Computed values

alpha-quartz germanium dioxide (space group P3₂21) / HSE06@PBE / calculated minimum vertical band gap: 5.109 eV [experiment: band gap = 6.6 eV (hexagonal, quartz type)]
PZT 50/50 (space group P4/mmm) / LDA / calculated minimum vertical band gap: 2.197 eV
Ti₂SnBa₃O₉ (space group P4/mmm), 16 GPa / PBEsol / calculated minimum vertical band gap: 2.015 eV
BiSbSe₃ (space group R3m) / r2SCAN+D4 / calculated minimum vertical band gap: 0.148 eV
W2MoO9 (space group Cmmm), -2.25% biaxial strain in the (001) plane, other dimensions held / HSE06@PBE / calculated minimum vertical band gap: 2.733 eV
VCa₂N₃ (space group C2/c), +0.75% (001) biaxial strain / PBEsol / calculated minimum vertical band gap: 1.826 eV
Hf₅S₈Se₂ (space group P3̄m1) / PBE0@PBE / calculated minimum vertical band gap: 2.934 eV
CSi₂O₆ (space group C2) / mBJ / calculated minimum vertical band gap: 8.728 eV
antimony telluride (space group Pnma), +3% (100) biaxial strain / r2SCAN0 / calculated minimum vertical band gap: 1.624 eV
GeSiO₄ (space group Cmmm) / HSEsol / calculated minimum vertical band gap: 5.050 eV
PtTiSi (space group F4̄3m) / B3LYP / calculated minimum vertical band gap: 3.010 eV
In₃SbS₃ (space group R3c), constrained to the Ag₃SbS₃ lattice / HSE06@PBE / calculated minimum vertical band gap: 1.699 eV
PtSeTe, two-dimensional (2D) nanosheet / PBE / calculated minimum vertical band gap: 1.268 eV
AlB₃N₄ (space group Pmm2), 4 GPa / HSE06@PBE / calculated minimum vertical band gap: 3.906 eV
Ge₅Si₃ (space group P3m1), +2% (0001) biaxial strain / AM05 (remark: doubtful: the gap is so narrow that the bands may be crossed or inverted) / calculated minimum vertical band gap: 0.142 eV
AlInN₂ (space group P3m1), +2% uniaxial strain parallel to [0001] / GLLB-SC / calculated minimum vertical band gap: 1.678 eV [experiment: Al0.5In0.5N (alloy, wurtzite, P63mc): optical gap = 2.56 eV (film, sputtered on sapphire, degenerate n-type 10^20-10^21 cm-3, Burstein-Moss shifted)]
CsKHCl (space group P4mm), +2.4% uniaxial strain along [001] / optB88-vdW / calculated minimum vertical band gap: 3.308 eV
β-LiAsSe₂ / PBE / calculated minimum vertical band gap: 0.626 eV [experiment: band gap = 1.11 eV (powder)]
ZnSO4 (space group F-43m) / GW (G0W0 from PBE) / calculated minimum vertical band gap: 7.920 eV
Sn₃GeSi₂N₈ (space group Pm) / HSE06@PBE / calculated minimum vertical band gap: 2.511 eV
Y4Ti3SnO14 (space group R-3m), +3% shear strain between [1-100] and [11-20] / GLLB-SC / calculated minimum vertical band gap: 5.286 eV
InGa2P3 (space group P3m1) / RPBE / calculated minimum vertical band gap: 0.738 eV
vacancy-ordered double perovskite cesium platinum iodide, -2.4% (001) biaxial strain / WC / calculated minimum vertical band gap: 0.338 eV [experiment: unstrained Cs2PtI6 (Fm-3m): optical gap = 1.3 eV (powder, UV-vis-NIR with integrating sphere)]
Zn₃MgO₄ (space group Amm2), +2.25% uniaxial deformation along [001], cell otherwise fixed / LDA / calculated minimum vertical band gap: 1.154 eV [experiment: Zn3MgO4 (alloy, P63mc): band gap = 3.83 eV (film, optical absorption)]